With revPBE, we obtain for NaTiAs (space group P4/nmm) a cell volume per atom of 21.9 Å³/atom.
Calculations on WC (space group P63mc) (+2% biaxial strain in the (0001) plane) with PBE yield a cell volume per atom of 12.8 Å³/atom. In the lab, unstrained WC (P-6m2) shows a volume of 10.32 Å³/atom (diffraction).
Calculations on Nb₃MoS₈ (space group Pmm2) (+1% uniaxial strain parallel to [001]) with GFN1-xTB (tight binding) (remark: doubtful: it relaxed to a cell whose proportions differ from the given one's by over 8%) yield a cell volume per atom of 17.1 Å³/atom.
Calculations on ScFeGe (space group P6̄2m) ((101̄0) in-plane biaxial strain of -1%) with PET-OMat-S (machine-learned potential) yield a cell volume per atom of 15.8 Å³/atom.
With r2SCAN, we obtain for H₂HgSiO₄ (space group Pmc2₁) a cell volume per atom of 9.0 Å³/atom.
Calculations on WReS₂Te₂ (space group P6̄m2) with PBE+D3(BJ) yield a cell volume per atom of 19.8 Å³/atom.
Calculations on KNbSe₂ (space group P6₃/mmc) ((0001) in-plane biaxial strain of -1%) with PBE yield a cell volume per atom of 22.9 Å³/atom. As measured, unstrained KNbSe2 (P63/mmc) has a volume of 22.34 Å³/atom (diffraction).
With GFN1-xTB (tight binding), we obtain for In₂GaP₃ (space group P3m1) a cell volume per atom of 24.9 Å³/atom.
Calculations on Co₄GeTi (space group P6̄m2) with SevenNet-l3i5 (machine-learned potential) yield a cell volume per atom of 11.8 Å³/atom.
With MACE-MPA-0 (machine-learned potential), we obtain for TaNbN (space group P3m1) a cell volume per atom of 13.4 Å³/atom.
Calculations on Ru₃Co (space group P6̄m2) with r2SCAN (remark: doubtful) yield a cell volume per atom of 12.9 Å³/atom.
With PET-OMat-S (machine-learned potential), we obtain for Rb₂PdBr₄ (space group P4/mmm) a cell volume per atom of 39.8 Å³/atom.